Simulation summary

monoclinic Ta2Se [C2/m, No. 12] / DFT (PBEsol) / volume: 18 Å³/atom; vs measured: Ta2Se (P4/nmm): volume = 18.67 Å³/atom (diffraction)